DFT results

Q: What does DFT-PBE give for VAu₄ (space group I4/m, no. 87) (remark: not the ground state)?
A: The cell volume per atom is 17 Å^3/atom.

Q: What does HSE06@PBE give for ilmenite-type NaNbO₃?
A: The calculated minimum direct band gap is 6.143 eV.
Experimentally, NaNbO3 (Pbcm) has a smallest direct gap of 4.45 eV (295 K, spectroscopic ellipsometry).

Q: What does DFT (LDA) give for Ruddlesden-Popper Eu₂TiO₄?
A: The largest atomic spin magnetic moment is 6.499 μ_B.

Task: estimate the r2SCAN+rVV10 result for NbWSe4 (space group P-6m2).
Answer: near-Fermi-level density of states (DOS, window half-width ≈ 0.2 eV) 0.440 states/eV per atom

Task: estimate the rev-vdW-DF2 result for ordered BaZr₀.₅Ti₀.₅O₃ (space group Amm2, no. 38) (+3% biaxial strain in the (001) plane, other dimensions held).
Answer: harmonic mean of the directional hole effective masses 1.320 mₑ

Q: What does DFT (r2SCAN) give for Sc₃AlN (space group Pm3̄m, no. 221)?
A: The near-Fermi-level density of states (DOS, window half-width ≈ 0.2 eV) is 0.460 states/eV per atom.

Task: estimate the SCAN result for ordered HgS₀.₇₅Se₀.₂₅ (space group P3m1, no. 156).
Answer: ΔHf -0.2 eV atom⁻¹

Q: What does DFT (LDA) give for RuCo2TiSi8 (space group P4/mmm)?
A: The near-Fermi-level density of states (DOS, window half-width ≈ 0.4 eV) is 0.290 states/eV per atom.